ordered Cd0.5Zn0.5S0.5Se0.5(010) surface in Pmc21, t_film = 21.1 Å; HSE06@PBE; calculated smallest direct gap 2.136 eV; vs observed: Cd0.5Zn0.5S0.5Se0.5 (wurtzite, P63mc): band gap 2.45 eV (film, 300 K, optical transmission)
Nb3Au2(001) surface in I4/mmm, t_film = 22.7 Å; DFT (PBEsol); mean distance to the nearest neighbour 2.819 Å; distance between the film's outermost nuclei 21.15 Å; shortest distance between two atoms 2.808 Å
Ga5AlN6 in R3; r2SCAN meta-GGA; lattice constant a 5.497 Å; lattice constant c 15.48 Å
alpha-LiAlSi2O6; MS2 (remark: doubtful: it includes the strain energy of another functional's geometry); formation energy -2.8 eV/atom; vs observed: formation enthalpy -729.4 kcal/mol, or -3.163 eV/atom (α-spodumene)
4H-SiC(10-10) surface, H-capped slab of thickness 8.0 Å; DFT-LDA; calculated smallest direct gap 2.698 eV; vs observed: bulk SiC (cubic, F-43m): smallest direct gap 6.0 eV (300 K)
In2GaS4 in P3m1, two-dimensional structure, 1L; PBEsol+D3(BJ) (remark: doubtful); work function 4.2 eV
ordered CsMg0.5Cd0.5Br3 in P-3m1; DFT (PBE); mean electron effective mass 0.45 m_e
LuPd3 in Pm-3m, Li substituting for Pd, 1 in 24; DFT (PBEsol); lattice constant a 4.017 Å; mean distance from the doped site to its 12 nearest neighbours 2.832 Å; change in volume per atom -0.069 %
ordered PbS0.5Se0.5(11-20) surface in R-3m, t_film = 10.6 Å; DFT (PBEsol); work function 4.4 eV
CoPtGeSi(010) surface in Pmc21, t_film = 6.0 Å; r2SCAN meta-GGA; density of states within about 0.2 eV of the Fermi level 0.535 states/eV per atom
ordered MgSn0.5Si0.5N2 in Pc; DFT (PBE) (remark: doubtful); hole mass (harmonic mean over directions) 1.297 m_e
Y4HfTi2SnO14 in C2/m; DFT-LDA (remark: doubtful: it includes the strain energy of another functional's geometry); formation energy -3.6 eV/atom
Ni3In2Sb2(001) surface in C2/m, t_film = 10.3 Å; r2SCAN meta-GGA; density of states within about 0.2 eV of the Fermi level 0.554 states/eV per atom
body-centered cubic K, neutral K vacancy, 32 atoms/cell; DFT (PBEsol); mean outward shift of the defect site's first shell of neighbours -0.241 Å; largest shift of a host atom 0.241 Å
chalcopyrite AgGaSe2(110) surface, t_film = 6.3 Å; r2SCAN meta-GGA; ionization energy 5.9 eV
ZrTiN(100) surface in Pmn21, t_film = 6.4 Å; PET-MAD-S 1.6 (machine-learned potential); surface energy 2.5 J/m2